Computed values

We ran r²SCAN on RhPtAl2 (space group P4/mmm) (-1.5% biaxial strain in the (001) plane) and found that its average volume per atom is 13.6 A^3/atom.
We ran PET-OMat-S (machine-learned potential) on rhombohedral yttrium fluoride (space group R-3c, no. 167) (remark: doubtful) and found that its average volume per atom is 20.9 A^3/atom. In the lab, YF3 (Pnma) shows a volume of 11.95 Å³/atom (diffraction).
We ran GGA-PBEsol on orthorhombic disilicon dinitride oxide (space group Cmc21, no. 36) and found that its longest N–X distance (X = first-shell neighbor) is 1.734 angstrom.
We ran SCAN on B1 zirconium nitride and found that its average volume per atom is 12.1 A^3/atom. Experimentally, it has a volume of 11.99 Å³/atom (diffraction).
We ran GGA-PBEsol on monoclinic Cd3S2Se (space group Cm, no. 8) ((100)-plane biaxial strain: -2.25%, cell clamped out of plane) and found that its theoretical lowest direct bandgap is 0.862 eV.
We ran GGA-PBEsol on LiNbO3 (space group P21/c) (+2% uniaxial strain along [010]) and found that its strain energy is 1.578 meV/atom and its uniaxial stress (tension positive) is 2.251 GPa.
We ran MACE-MPA-0 (machine-learned potential) on CrIn2O4 (space group Fd-3m) (remark: not the ground state) and found that its K0 is 112 GPa.
When rhombohedral CdGaInO4 (space group R3m, no. 160) (same cell size and shape as InGaZnO4) is calculated with PW91, the theoretical lowest direct bandgap is 1.156 eV.
We ran LDA on trigonal Al2LuYO6 (space group P-3m1, no. 164) and found that its theoretical E_gap is 3.50 eV.
When cubic ordered Si0.5Ge0.5 (space group Fm-3m, no. 225) (same cell size and shape as SiSn) is calculated with GGA-PBE, the average distance from each atom to its closest neighbor is 2.829 angstrom and the ⟨d⟩ from the Ge site to its 6 NNs is 2.829 angstrom.
When rhombohedral ScInO3 (space group R32, no. 155) is calculated with GGA-PBEsol (remark: doubtful: it includes the strain energy of another functional's geometry), the ΔEf is -2.59 eV per atom.
We ran GFN1-xTB (tight binding) on orthorhombic NiCo3Si8 (space group Pmmm, no. 47) (uniaxial [001] strain of +1%) and found that its strain energy is 0.396 meV/atom and its uniaxial stress (tension positive) is 1.001 GPa.
When orthorhombic ZrGe2O6 (space group C222, no. 21) is calculated with GGA-PBE, the average volume per atom is 19.8 A^3/atom.
When cubic PtNi (space group Pm-3m, no. 221) (same cell size and shape as NiAl) is calculated with GGA-PBEsol, the magnetic moment is 0.00 μ_B/atom. In the lab, unstrained PtNi (disordered, Fm-3m) shows a saturation moment per atom of 0.25 μB (disordered, vibrating sample magnetometer).
We ran CHGNet 0.3.0 (machine-learned potential) on a sheet of Ti3SnSe8 (+2% biaxial strain in its plane) and found that its strain energy is 3.491 meV/atom and its mean in-plane stress (σxx + σyy)/2 (negative in compression) is 0.568 N/m.
We ran PET-OMAD-S (machine-learned potential) on trigonal AlGaScN3 (space group P3m1, no. 156) and found that its ΔEf is -1.21 eV per atom.
When SnSiGe2 (space group P-4m2) (-3% uniaxial strain along [100]) is calculated with PBE+D3(BJ), the strain energy is 7.552 meV/atom and the uniaxial stress (tension positive) is -3.087 GPa.
We ran WC on monoclinic ordered Ta0.75Nb0.25C (space group C2/m, no. 12) (uniaxial [010] strain of +1.6%) and found that its average DOS within approximately ±0.2 eV of the Fermi level is 0.342 states/eV per atom.
When scrutinyite (lead dioxide) is calculated with PET-OMat-S (machine-learned potential), the K0 is 103 GPa. Measurements on it find a bulk modulus of 141 GPa (II).
When a two-dimensional (2D) nanosheet of ordered WSe1.5S0.5 is calculated with r²SCAN, the hole effective mass (harmonic mean over directions) is 0.421 m_0.
When GaBP2 (space group P-4m2) (-3% biaxial strain in the (001) plane) is calculated with GGA-PBE, the theoretical E_gap is 0.00 eV.
We ran r2SCAN+rVV10 on orthorhombic MoW2NbSe8 (space group Pmm2, no. 25) and found that its lattice parameter a is 3.348 angstrom, its unit cell dimension b is 13.02 angstrom, its lattice constant c is 5.799 angstrom, its D_calc is 7.808 g/cm³ and its average distance from each atom to its closest neighbor is 2.539 angstrom.
We ran HSEsol on calcite-type indium borate and found that its theoretical E_gap is 4.25 eV. Experiment gives it a band gap of 5.3 eV (calcite type, powder).
We ran GW (G0W0 from PBEsol) on tetragonal BiSc2O4I (space group P4/mmm, no. 123) and found that its theoretical E_gap is 3.83 eV.